Computed values

At the GFN1-xTB (tight binding) level, a two-dimensional (2D) nanosheet of ordered MoSe₀.₅S₁.₅ (uniaxial strain ε_xx = +1.6%, x ∥ shortest lattice vector) shows a direction-averaged hole mass m_h (harmonic mean) of 1.288 mₑ, a strain energy of 1.880 meV per atom and a 2D uniaxial stress σ (positive in tension) of 1.175 N/m. At the GGA-PBEsol level, LaSc5Al2O12 (Cm) (on the lattice of LaY5Al2O12) (remark: doubtful) shows a direction-averaged hole mass m_h (harmonic mean) of 2.760 mₑ. According to AM05, GeSn₂N₄ (P2₁/m, no. 11) (remark: doubtful) has a direction-averaged hole mass m_h (harmonic mean) of 6.914 mₑ. At the TPSS level, ordered Ga₀.₂₅Al₀.₇₅As (Cc, no. 9) shows a direction-averaged hole mass m_h (harmonic mean) of 0.214 mₑ. According to PBEsol+D3(BJ), CsCu2I3 (Cmcm) has a direction-averaged hole mass m_h (harmonic mean) of 0.896 mₑ. According to GGA-PBE, cubic potassium hexafluorosilicate (under uniaxial strain of +0.8% in the [001] direction) (remark: doubtful) has a direction-averaged hole mass m_h (harmonic mean) of 6.352 mₑ. At the GGA-PBEsol level, TiAl₂SrO₆ (R32, no. 155) (pressure: 7.5 GPa) shows a direction-averaged hole mass m_h (harmonic mean) of 1.439 mₑ. At the vdW-DF-C09 level, GeTi2O6 (C222) (remark: doubtful) shows a direction-averaged hole mass m_h (harmonic mean) of 2.286 mₑ. At the RPBE level, Cu2CdSiSe4 (I-4) shows a direction-averaged hole mass m_h (harmonic mean) of 0.254 mₑ. According to GGA-PBEsol, Ti₃ZrSr₄O₁₂ (Pmmm, no. 47) (pressure: 2 GPa) has a direction-averaged hole mass m_h (harmonic mean) of 1.250 mₑ. At the r²SCAN level, Ge₂ZrSiO₆ (P4/mmm, no. 123) (remark: doubtful) shows a direction-averaged hole mass m_h (harmonic mean) of 1.485 mₑ. At the vdW-DF-cx level, ZnCd₃Te₂Se₂ (Amm2, no. 38) (under uniaxial strain of -1.2% in the [001] direction) shows a direction-averaged hole mass m_h (harmonic mean) of 0.163 mₑ, a strain energy of 0.238 meV per atom and a σ (uniaxial, tension positive) of -0.246 GPa. According to r²SCAN, zinc-blende cadmium sulfide has a direction-averaged hole mass m_h (harmonic mean) of 0.329 mₑ. Experiment gives CdS (wurtzite, P63mc) a hole mass of 0.8 m_e. According to GGA-PBE, 2H-WSe2 (P63/mmc) has a direction-averaged hole mass m_h (harmonic mean) of 0.829 mₑ. Measurements on WSe2 (single layer, P63/mmc) find a hole mass of 0.54 m_e (monolayer, film, ARPES). According to GGA-PBEsol, ordered Sc₀.₆Ga₀.₄N (C2/m, no. 12) (-2.25% biaxial strain parallel to (100)) has a direction-averaged hole mass m_h (harmonic mean) of 0.444 mₑ, a strain energy of 15.52 meV per atom and an avg. in-plane stress (+ = tension) of -10.65 GPa. At the GGA-PBE level, SiO2 (I4/mmm) (+0.5% biaxial strain in the (001) plane) (remark: doubtful) shows a direction-averaged hole mass m_h (harmonic mean) of 1.761 mₑ. According to rVV10, PbScAsI₂ (P6̄m2, no. 187) has a direction-averaged hole mass m_h (harmonic mean) of 0.718 mₑ. According to GGA-PBEsol, Al₆P₅N (P31m, no. 157) has a direction-averaged hole mass m_h (harmonic mean) of 0.428 mₑ, a Hill shear modulus of 49.31 GPa, a Young's modulus E in the Hill approximation of 126.8 GPa, a stiffness matrix element C11 of 171.5 GPa and a stiffness matrix element C12 of 70.27 GPa. According to rev-vdW-DF2, MgBaNa₂PNO₈ (P3, no. 143) (remark: doubtful) has a direction-averaged hole mass m_h (harmonic mean) of 3.110 mₑ. According to GGA-PBEsol, Zn₆Se₃TeS₂ (P2, no. 3) has a direction-averaged hole mass m_h (harmonic mean) of 0.356 mₑ. According to RPBE, AlGaInP₃ (Cm, no. 8) has a direction-averaged hole mass m_h (harmonic mean) of 0.263 mₑ. At the r²SCAN level, MgCd₆SeTe₆ (Cm, no. 8) shows a direction-averaged hole mass m_h (harmonic mean) of 0.249 mₑ. According to GGA-PBE, YGa₂B₃N₆ (P3m1, no. 156) has a direction-averaged hole mass m_h (harmonic mean) of 0.602 mₑ. According to GGA-PBEsol, BaSe₂ (barium diselenide) (I4/mmm, no. 139) (remark: doubtful: it relaxed to a cell whose proportions differ from the given one's by over 8%) has a direction-averaged hole mass m_h (harmonic mean) of 0.721 mₑ.